DFT results

PBEsol predicts that MgSnF6 (space group P312) has a volume per atom of 12.6 Å³/atom. MACE-MPA-0 (machine-learned potential) predicts that Mn₃Fe₂Co (space group Cm, no. 8) has a formation enthalpy of 0.04 eV atom⁻¹. MEAM (force field) gives B19 VPt a volume per atom of 14.0 Å³/atom. Experimentally, VPt (P4/mmm) has a volume of 14.08 Å³/atom (diffraction). HSE06 gives Na₂ZnBr₂I₂ (space group P1, no. 1) a Debye temperature (elastic) of 88.18 K. PBEsol gives Ti₄CdC₃ (space group P6₃/mmc, no. 194) a volume per atom of 12.3 Å³/atom. HSE06 gives CaFeIrGe₂ (space group I4̄m2, no. 119) a calculated energy band gap of 0.00 eV. PET-OMat-S (machine-learned potential) predicts that Er₃PbB (space group Pm3̄m, no. 221) has a volume per atom of 24.7 Å³/atom. TM gives GeS (space group P21/m) a calculated energy band gap of 0.51 eV. In experiments on GeS (orthorhombic), the band gap is 1.6 eV (indirect). HSE12s gives Ag₂AlGaO₄ (space group R3̄m, no. 166) a volume per atom of 11.4 Å³/atom. r2SCAN predicts that LaMn₂SiN (space group Cmcm, no. 63) (ε = +1.5% along [100], all other strain components zero) has a net magnetic moment μ of 0.00 μ_B/atom. HSE06 gives TaIrCuIn (space group F4̄3m, no. 216) a calculated energy band gap of 0.72 eV. DD-r²SCANH predicts that LuZrNO₂ (space group I2₁2₁2₁, no. 24) (P = 8 GPa) has a calculated direct band gap of 4.425 eV.